{"compound": "Cu3VO4", "space_group": "I-42m", "system": "+3% uniaxial strain along [100]", "method": "PBE", "V/N [Å³ per atom]": 11.9}
{"compound": "TaNbO5", "space_group": "Pm", "system": "+2% equibiaxial strain in (010), other strain components zero", "method": "LDA", "calculated direct band gap [eV]": 2.373}
{"compound": "Ba2BiNbO6", "space_group": "P4/mmm", "system": "at p = 4 GPa", "method": "PBEsol", "remark": "doubtful", "electronic density of states near the Fermi level (within about 0.2 eV) [states/eV per atom]": 0.135}
{"compound": "ZrN", "space_group": "P63/mmc", "system": "relaxed from P63/mmc", "method": "LAK", "electronic density of states near the Fermi level (within about 0.2 eV) [states/eV per atom]": 0.272, "energy relative to the rock-salt phase [meV atom⁻¹]": 39.32}
{"compound": "Cd3SSeTe", "space_group": "P3m1", "method": "PBE", "remark": "without LO-TO splitting", "highest-frequency Γ mode without LO–TO splitting [1/cm]": 251}
{"compound": "monoclinic NiP2", "space_group": "C2/c", "system": "-0.8% isotropic strain within the (100) plane", "method": "LDA", "remark": "without LO-TO splitting", "highest-frequency Γ mode without LO–TO splitting [1/cm]": 489}
{"compound": "rocksalt BaTe", "space_group": "Fm-3m", "method": "PET-OMat-S (machine-learned potential)", "V/N [Å³ per atom]": 44.6, "observed": "volume = 42.62 Å³/atom (diffraction)"}
{"compound": "Co2Ir2NiCu3", "space_group": "P1", "system": "+1.6% isotropic strain within the (001) plane", "method": "AM05", "electronic density of states near the Fermi level (within about 0.4 eV) [states/eV per atom]": 1.168, "spin polarisation near the Fermi level [%]": -38.18, "maximum site-projected spin moment [μ_B]": 1.809}